Computed values

* MgCd4ZnTe6 (Cm): PBE volume 34.8 Å^3/atom
* body-centered cubic Ti: optB86b-vdW volume 16.7 Å^3/atom; vs measured: volume = 17.68 Å³/atom (298 K, diffraction)
* YTe2I2, ultrathin sheet: r2SCAN mean nearest-neighbour (NN) spacing 2.875 angstrom, thickness between the outermost atoms 4.267 angstrom, lattice parameter along the a axis 7.954 angstrom, unit cell dimension b 14.86 angstrom, mean bond length between the Y site and its 8 nearest neighbours 3.169 angstrom
* GaAl2 (C2/c), at 16 GPa: r2SCAN+D3(BJ) density of states N(E) averaged over approximately EF ± 0.2 eV 0.324 states/eV per atom
* O3-ScNaO2, -1.5% (0001) biaxial strain: PBEsol elastic strain energy 5.820 meV/atom, half-trace of the in-plane stress tensor (compression negative) -5.174 GPa
* TiZrBa2O6 (P4/mmm, No. 123), +1% (100) biaxial strain: LDA calculated band gap 1.75 eV; vs measured: unstrained TiZrBa2O6 (alloy, Pm-3m): band gap = 3.3 eV (diffuse reflectance)
* HgPbS2 (R3m, No. 160): GLLB-SC electron band mass 0.24 m0
* In5Sb4Bi (Cm, No. 8): r2SCAN+rVV10 (remark: doubtful: it includes the strain energy of another functional's geometry) formation energy per atom -0.16 eV/atom